Task: estimate the DFT (PBEsol) result for BiTaLi$_{2}$Se$_{6}$ in R$\bar{3}$.
Answer: mean atomic volume 22.9 Å³ per atom

Task: estimate the DFT (r2SCAN) result for SnAu$_{6}$Ti in C2/m.
Answer: mean atomic volume 18.0 Å³ per atom

Q: What does DFT (PBEsol) give for BiSnCu in P$\bar{4}$3m?
A: The mean atomic volume is 23.7 Å³ per atom.

Q: What does PET-OMAD-S (machine-learned potential) give for PbK$_{2}$Cl$_{4}$ in C2/m ((001) biaxial strain, ε = +1.6%)?
A: The mean atomic volume is 31.3 Å³ per atom.

Task: estimate the BEEF-vdW result for NbC in P-6m2 (-1.6% uniaxial strain along [0001]).
Answer: mean atomic volume 11.5 Å³ per atom
Measurements on unstrained NbC (Fm-3m) find a volume of 11.16 Å³/atom (diffraction).

Q: What does HSE06+D3 give for AuS$_{2}$Br in C222$_{1}$?
A: The mean atomic volume is 27.0 Å³ per atom.

Q: What does WC give for Au$_{3}$Rb$_{2}$CsSb$_{2}$ in R$\bar{3}$m?
A: The mean atomic volume is 32.9 Å³ per atom.

Task: estimate the DFT (r2SCAN) result for Ag$_{2}$LiRbSe$_{2}$ in C2/m.
Answer: mean atomic volume 31.6 Å³ per atom

Task: estimate the PET-OMAD-S (machine-learned potential) result for Sn$_{2}$Ge$_{2}$Si$_{3}$ in R3m.
Answer: mean atomic volume 24.6 Å³ per atom

Q: What does hybrid DFT (HSE06) give for PdRbCsSi$_{2}$ in P3m1?
A: The mean atomic volume is 43.8 Å³ per atom.

Task: estimate the DFT (r2SCAN) result for Bi$_{2}$Sr$_{3}$ in R$\bar{3}$c.
Answer: mean atomic volume 46.4 Å³ per atom

Task: estimate the MACE-MPA-0 (machine-learned potential) result for Cu$_{3}$Ti$_{2}$ in Cmcm.
Answer: mean atomic volume 14.0 Å³ per atom
In experiments on Cu3Ti2 (I4/mmm), the volume is 13.77 Å³/atom (diffraction).